DFT results

[HSE06@PBE] LaAgO2 (R-3m): theoretical min. direct gap = 4.435 eV
[HSE06@PBE] Al2Ga2P2AsSb (Cm), -0.5% biaxial strain in the (100) plane: theoretical min. direct gap = 1.277 eV
[PBE] SnO2 (P3121): theoretical min. direct gap = 1.934 eV; vs experiment: SnO2 (P42/mnm): band gap 3.6 eV (n-type)
[PBE0] HgZnSiSe2S2 (P-4), -1.5% biaxial strain in the (110) plane: theoretical min. direct gap = 3.050 eV
[PBE] YSiGeNbS8 (I-4m2), -2% biaxial strain in the (001) plane: theoretical min. direct gap = 0.783 eV
[MS2] Sr2GaNbO6 (P4/mmm): theoretical min. direct gap = 1.701 eV; vs experiment: Sr2GaNbO6 (I4/m): band gap 3.8 eV (powder, diffuse reflectance)
[PBE] zinc aluminum selenide (ZnAl2Se4) (I-42m): theoretical min. direct gap = 1.956 eV; vs experiment: ZnAl2Se4 (I-4): band gap 3.5 eV (single crystal, 298 K)
[GW (G0W0 from PBEsol)] zirconium titanate (ZrTiO4) (I-4m2), -1% biaxial strain in the (001) plane: theoretical min. direct gap = 4.449 eV; vs experiment: unstrained ZrTiO4 (alloy, Pbcn): band gap 3.65 eV (diffuse reflectance at room temperature)
[B3LYP] K3SbTe4 (I-43m) (remark: doubtful: the step to a band edge, which was taken from another method's bands, may not hold here): theoretical min. direct gap = 1.316 eV
[HSE06@PBE] InGaO3 (R3c): theoretical min. direct gap = 3.406 eV; vs experiment: InGaO3 (β-Ga2O3 type, C2/m): band gap 3.3 eV (approximate)
[HSE06] B4N3P (Amm2): theoretical min. direct gap = 1.995 eV
[PBE] LaAlO3 (I4/mcm): theoretical min. direct gap = 3.540 eV; vs experiment: LaAlO3 (perovskite, R-3c): band gap 5.6 eV
[HSE06@PBE] germanium nitride (Ge3N4) (P31c), at 8 GPa: theoretical min. direct gap = 4.198 eV
[HSE06@PBE] Ca4PtO6 (R-3c): theoretical min. direct gap = 4.196 eV
[HSE06@PBE] lanthanum yttrium oxide (LaYO3) (P3m1), -3.6% biaxial strain in the (0001) plane: theoretical min. direct gap = 6.214 eV
[WC] Pb6SSe2Te3 (C2/m): theoretical min. direct gap = 0.414 eV